crystal  symmetry  case  functional  remark  result  measured
CsRb$_3$P$_2$Br$_{10}$  Pmm2  -  PET-MAD-S 1.6 (machine-learned potential)  -  softest optical mode frequency at q = 0 (negative if unstable) 16.76 1/cm  -
Y$_4$Rh$_3$Pt  P4/mmm  +3% biaxial strain in (110), no Poisson relaxation  DFT-PBEsol  doubtful  energy relative to the unstrained structure 26.89 meV atom⁻¹  -
vanadium(IV) telluride  Pa$\bar{3}$  -  DFT (r2SCAN)  doubtful: it includes the strain energy of another functional's geometry  energy difference ΔE with respect to the octahedral 1T phase -105.5 meV atom⁻¹  -
ScB$_3$N$_4$  Imm2  -  r²SCAN+D3(BJ)  -  cell volume per atom 11 Å^3/atom  -
Au$_8$Sn$_3$  C2/m  -  hybrid DFT (HSE06)  -  calculated band-gap energy 0.0 eV  -
Pb2ZnSSe2  I4mm  -  PET-OMAD-S (machine-learned potential)  without LO-TO splitting  highest Γ-point phonon frequency 249 1/cm  -
InB$_4$PSb$_4$  I$\bar{4}$  -  DFT-PBEsol  -  compression modulus 95 GPa  -
ZrFeRu$_4$  F$\bar{4}$3m  -  PBEsol+DMFT  -  maximum dynamically screened moment of a d shell in the paramagnetic state 2.886 μ_B; maximum instantaneous local moment of a d shell 3.024 μ_B  -
indium monobismuthide  P$\bar{6}$m2  uniaxial [0001] strain of -2%  hybrid DFT (HSE06)  -  cell volume per atom 29 Å^3/atom  unstrained InBi (P4/nmm): volume = 29.88 Å³/atom (diffraction)
Mg$_3$Lu$_4$Al  P4/mmm  +2.4% biaxial strain in (001), no Poisson relaxation  DFT (r2SCAN)  -  DOS within ~0.2 eV of E$_F$ 0.730 states/eV per atom; energy relative to the unstrained structure 9.721 meV atom⁻¹; avg. in-plane stress (+ = tension) 2.567 GPa  -
BaSrSc$_4$O$_8$  P$\bar{3}$1m  -  DFT-PBEsol  -  cell volume per atom 16 Å^3/atom  -
RhPd$_7$  Fm$\bar{3}$m  -  MACE-MPA-0 (machine-learned potential)  -  G$_{VRH}$ 55.66 GPa; Hill-averaged Young's modulus 149.0 GPa; elastic tensor component C$_{11}$ 191.5 GPa; elastic tensor component C$_{12}$ 134.3 GPa; elastic tensor component C$_{44}$ 86.79 GPa; isotropic Poisson ratio (VRH) 0.338  -
alpha-strontium metasilicate  C2/c  uniaxial [010] strain of +1.2%  rigid-ion Morse (force field)  -  energy relative to the unstrained structure 0.313 meV atom⁻¹; uniaxial stress (+ tensile, − compressive) 0.551 GPa  -
germanium disulphide  I$\bar{4}$2d  -  hybrid DFT (HSE06)  -  calculated smallest direct gap 3.881 eV  -
ScSnCl$_5$  Immm  -  hybrid DFT (HSE06)  -  calculated smallest direct gap 3.876 eV  -
PtPd$_3$P  C2/m  -1% equibiaxial strain in (001)  DFT (r2SCAN)  -  calculated band-gap energy 0.0 eV  -